Task: estimate the PBEsol result for Au3Cu4 (space group Imm2) (+2% biaxial strain in the (001) plane).
Answer: DOS near E_F (about ±0.2 eV) 0.290 states/eV per atom and E_strained − E_unstrained 4.280 meV per atom

Q: What does PBE give for SnWO5 (space group Pmn21)?
A: The formation enthalpy is -1.78 eV per atom.

Q: What does HSE06@PBE give for monoclinic Ga5AlP3As3 (space group No. 8) (+2% uniaxial strain along [100], other dimensions held)?
A: The calculated band gap is 1.76 eV.

Task: estimate the LDA result for tetragonal NaSc2NbO6 (space group No. 99) (remark: doubtful).
Answer: average electron effective mass 0.39 m0

Q: What does PBEsol give for orthorhombic ordered Ga0.25Al0.75Sb (space group No. 25) (at 4 GPa)?
A: The mass density is 5.971 g/cm^3, the average distance from each atom to its closest neighbor is 2.761 angstrom, the shortest bond length from Al to its first coordination sphere is 2.761 angstrom, the first-shell Al bond distance (max.) is 2.908 angstrom and the volumetric change is -20.37 %.

Task: estimate the PBE+D3 result for Pb3C2Ge (space group Imm2).
Answer: volume per atom 22.9 A^3/atom

Q: What does LDA give for rhombohedral CoNiO2 (space group No. 166) (+0.75% uniaxial strain along [0001])?
A: The DOS near E_F (about ±0.2 eV) is 0.624 states/eV per atom, the mean magnitude of the group velocity on the Fermi surface is 1.499 10⁵ m/s, the spin polarization ratio near the Fermi energy is -89.84 % and the maximum atom-resolved spin moment is 2.217 Bohr magnetons.

Experimentally, SnSe2 (P-3m1) has a band gap of 1.21 eV (1T layered hexagonal (trigonal), 77.6 K, scanning tunneling spectroscopy).
Q: What does optB88-vdW give for 1T-tin(IV) selenide?
A: The calculated band gap is 0.27 eV.

Task: estimate the PBEsol result for trigonal ordered Ge0.75Si0.25 (space group No. 156) (+1.2% uniaxial strain along [1-100]).
Answer: cell length a 3.993 angstrom, c-axis lattice parameter 13.03 angstrom, mass density 4.576 g/cm^3, average distance from each atom to its closest neighbor 2.429 angstrom, shortest bond length from Ge to its first coordination sphere 2.417 angstrom and first-shell Ge bond distance (max.) 2.472 angstrom

Task: estimate the r²SCAN result for SnGe10Si (space group Pm) (+1.5% shear strain between [001] and [010]).
Answer: average distance from each atom to its closest neighbor 2.449 angstrom, shortest bond length from Sn to its first coordination sphere 2.563 angstrom and first-shell Sn bond distance (max.) 2.617 angstrom

Q: What does TPSS give for tetragonal BaNi2PAs (space group No. 99) (no spin) (remark: doubtful)?
A: The DOS near E_F (about ±0.4 eV) is 0.703 states/eV per atom.

Task: estimate the WC result for L12 TiRh3 (on the lattice of TiPd3).
Answer: DOS near E_F (about ±0.2 eV) 0.943 states/eV per atom and mean magnitude of the group velocity on the Fermi surface 3.941 10⁵ m/s

As measured, FeCl3 (R-3) has a volume of 23.12 Å³/atom (diffraction).
Task: estimate the PBE result for FeCl3 (space group Pm-3m).
Answer: volume per atom 26.8 A^3/atom

Task: estimate the GW (G0W0@PBE) result for trigonal ScYAl2O6 (space group No. 164) (at 10 GPa).
Answer: calculated band gap 5.98 eV

Task: estimate the SevenNet-0 (machine-learned potential) result for trigonal W3TaFe8 (space group No. 156).
Answer: c44 63.83 GPa

Task: estimate the AM05 result for LiCaP (space group P-62m) (+2% biaxial strain in the (0001) plane, other dimensions held).
Answer: average electron effective mass 0.36 m0

Task: estimate the PBEsol result for tetragonal Sr2HfNbO6 (space group No. 123) (at 5 GPa).
Answer: DOS near E_F (about ±0.2 eV) 0.218 states/eV per atom

Task: estimate the PBE result for cubic ordered Ga0.5Al0.5Sb (space group No. 216).
Answer: mass density 4.689 g/cm^3, average distance from each atom to its closest neighbor 2.693 angstrom and cell length a 12.45 angstrom

Task: estimate the LDA result for orthorhombic Zn2Cd4SeTe5 (space group No. 25) (+0.8% biaxial strain in the (010) plane).
Answer: average electron effective mass 0.05 m0

Q: What does LDA give for high-temperature Ru2Ge3 (+1.5% biaxial strain in the (001) plane, other dimensions held) (remark: doubtful: the gap is so narrow that the bands may be inverted)?
A: The hole effective mass (harmonic mean over directions) is 0.302 m0.

Task: estimate the PET-OMAD-S (machine-learned potential) result for PbSiGe2 (space group P-4m2).
Answer: formation enthalpy 0.21 eV per atom

Task: estimate the PBEsol result for orthorhombic AuLi3Se2 (space group No. 67) (remark: doubtful).
Answer: hole effective mass (harmonic mean over directions) 1.756 m0

Q: What does optB88-vdW give for a sheet of Ti2W2MoS10 (remark: doubtful: it includes the strain energy of another functional's geometry)?
A: The formation enthalpy is -1.07 eV per atom.

Q: What does LDA give for monoclinic Mo3ReS8 (space group No. 6) (-0.8% biaxial strain in the (001) plane)?
A: The DOS near E_F (about ±0.4 eV) is 0.235 states/eV per atom.